Simulation summary

Q: What does PET-OMat-S (machine-learned potential) give for AlMn8Nb3 (P3m1) ((0001) plane strained biaxially by -3%)?
A: The atomic volume is 12.5 Å³ per atom.

Task: estimate the DFT (PBEsol) result for Hf3CeSi4 (Pm) (remark: doubtful).
Answer: density of electronic states g(E) within roughly 0.2 eV on either side of the Fermi level 0.659 states/eV per atom

Experimentally, Sn (I41/amd) has a volume of 27.05 Å³/atom (diffraction).
Q: What does DFT (PBEsol) give for simple cubic Sn (relaxed from Pm-3m)?
A: The atomic volume is 27.9 Å³ per atom.

Task: estimate the PET-OMat-S (machine-learned potential) result for SnSi2GeO8 (C2) (+3.6% uniaxial strain along [010], other dimensions held).
Answer: strain-induced change in total energy 2.181 meV per atom and uniaxial stress (+ tensile, − compressive) 1.231 GPa

Q: What does MACE-MPA-0 (machine-learned potential) give for Cu4PbP10 (R3m)?
A: The lowest ω_opt(Γ) (< 0 if imaginary) is 34.83 1/cm.

Task: estimate the SevenNet-l3i5 (machine-learned potential) result for SrCaZr2O6 (P4/mmm).
Answer: lowest ω_opt(Γ) (< 0 if imaginary) -192.0 1/cm

Q: What does WC give for Zn3Ti (Pm-3m) (with the lattice vectors of VZn3)?
A: The density of electronic states g(E) within roughly 0.2 eV on either side of the Fermi level is 0.713 states/eV per atom, the mean magnitude of the group velocity on the Fermi surface is 3.789 10⁵ m/s, the isotropic shear modulus μ (Hill approximation) is 68.49 GPa, the VRH Young's modulus is 180.5 GPa, the elastic constant C11 is 205.1 GPa and the elastic constant C12 is 145.1 GPa.

Task: estimate the RPBE result for cubic SnK2Cl6.
Answer: calculated lowest direct bandgap 2.629 eV